First-principles data

Compound	Symmetry	System	Functional	Result	experimental value
Ti13Rh4Pt15N6	Pm-3m	(110) surface	DFT (PBEsol)	E_surf 2.5 J/m^2	-
HgTiO3	C2/m	-	DFT (r2SCAN)	V/N 14 Å^3/atom	-
orthorhombic Cu2Li4SbP	Pmn2_1	-	DFT (r2SCAN)	calculated band gap 0.7 eV	-
trigonal Bi2Te3	P-3c1	-	optB88-vdW	theoretical density 7.11 g/cm3	Bi2Te3 (rhombohedral, R-3m): density 7.7 g/cm³ (293 K)
BeGeP2	I-42d	(110) surface	DFT (r2SCAN)	ionization energy 5.6 eV	-
hexagonal TiPt2Ba3O9	P6_3/mmc	-	hybrid DFT (HSE06)	calculated band gap 3.2 eV	-
trigonal Hg3BF4AsS	P3m1	-	r2SCAN+rVV10	shear modulus G 7 GPa; Young's modulus (Y) 20 GPa	-
orthorhombic Y2SiO4Te	Pbcm	-	hybrid DFT (HSE06)	calculated band gap 2.8 eV	-
β-Y2Si2O7	C2/m	-	PBE0	V/N 13 Å^3/atom	volume 12.91 Å³/atom (100 K, diffraction)
Gd2Si2O7	P-1	-	an estimate of Ce³⁺'s light (r2SCAN+U ΔSCF and a learned potential's force constants)	estimated Stokes shift of the Ce³⁺ emission 0.36 eV; estimated PL linewidth of each Ce(III) doublet component at T = 300 K 243 meV	-
hexagonal MoYLu3La2Sb2	P-6m2	(10-10) face	DFT (r2SCAN)	E_surf 0.9 J/m^2	-
rhombohedral GeS	R-3m	-	r2SCAN+D4	bulk elastic modulus 33 GPa	GeS (alpha-SnS type, Pnma): bulk modulus 40.7 GPa